PBE+D3 run on alpha-lithium oxide finished: mean atomic volume = 7.7 A^3/atom; vs observed: volume = 8.22 Å³/atom (diffraction)
SCAN run on Ba4B11O20F (Cmc2_1) finished: mean atomic volume = 12.1 A^3/atom; vs observed: volume = 12.04 Å³/atom (296 K, diffraction)